## BiSbSeTe2 (space group R3m), two-dimensional structure, number of layers: 3
DFT (r2SCAN) results
harmonic average of the effective mass of holes over crystal directions: 0.508 m_0

## fluorite SrF2 (space group Fm-3m), neutral F vacancy, 24-atom cell, F-rich
DFT-LDA results
E_f: 7.03 eV

## PbS2 (space group I4/mcm)
DFT (PBEsol) results
a: 6.064 angstrom
cell length c: 7.462 angstrom

## thortveitite-type Sc2Si2O7(1 1 0) surface, d_slab = 5.1 Å
DFT (PBE) results
calculated minimum vertical band gap: 3.790 eV

## ordered WS0.5Se1.5 (space group P3m1), neutral V_Se (site 1 of 3), 24-atom supercell, referenced to the pure elements
DFT-LDA results
remark: doubtful: it includes the strain energy of another functional's geometry
E_f: 3.34 eV

## TiCrAlC(10-10) surface (space group P-3m1), d_slab = 7.7 Å
DFT (PBE) results
remark: doubtful
D(E) averaged from about 0.2 eV below to about 0.2 eV above E_F: 1.019 states/eV per atom

## ordered Hf0.5Ti0.5SiO4 (space group I-4m2)
MS2 results
remark: doubtful: it includes the strain energy of another functional's geometry
E_f: -3.15 eV/atom

## ordered W0.6Mo0.4 (space group Fmmm)
DFT (PBE) results
a: 3.175 angstrom
unit-cell parameter b: 4.504 angstrom
cell length c: 22.41 angstrom
volumetric mass density: 15.41 g/cm^3
mean distance to the closest neighbouring atom: 2.745 angstrom
minimum interatomic distance: 2.744 angstrom

## ordered W0.5Mo0.5SSe (space group Pm), Cl_Se (site 1 of 4), 25% Cl-doped
rev-vdW-DF2 results
calculated maximum gap around the Fermi energy: 0.388 eV
calculated HOMO-LUMO energy gap ΔE_HL: 0.000 eV
measured: W0.5Mo0.5SSe (alloy, P63/mmc): optical gap 1.74 eV (nanostructure, UV-Vis absorbance)

## MoRu3(0001) surface (space group P6_3/mmc), d_slab = 12.9 Å
DFT-LDA results
mean distance to the closest neighbouring atom: 2.562 angstrom
distance between the top and bottom atomic planes of the slab: 10.58 angstrom
minimum interatomic distance: 2.511 angstrom

## TaRu3(1 1 1) surface (space group Pm-3m), d_slab = 6.7 Å
DFT (PBEsol) results
vacuum work function: 4.86 eV

## Mn2AsPS6, two-dimensional structure
DFT (PBEsol) results
mean distance to the closest neighbouring atom: 2.189 angstrom
thickness t measured between outermost atomic centres: 3.101 angstrom
a: 5.894 angstrom
avg. distance from P to its 4 NNs: 2.152 angstrom
avg. distance from As to its 4 NNs: 2.414 angstrom

## Hf2GeSiO8 (space group I-4m2), neutral Hf vacancy (site 2 of 2), 48-atom cell
DFT (PBEsol) results
net spin magnetic moment per cell: 4 μ_B
maximum atom-resolved spin moment: 0.311 μ_B

## CuAu-ordered In0.5Ga0.5P, Si_P, 1-in-16 replacement
DFT-LDA results
calculated maximum gap around the Fermi energy: 0.592 eV
calculated HOMO-LUMO energy gap ΔE_HL: 0.000 eV
measured: In0.5Ga0.5P (phase not stated): band gap 1.83 eV (p-type)

## Si2GeO6 (space group C2)
MACE-MPA-0 (machine-learned potential) results
V/N: 13.6 Å^3/atom

## AlTaO4(1 0 0) surface (space group I-4m2), d_slab = 3.8 Å
HSE06@PBE results
calculated energy gap: 6.16 eV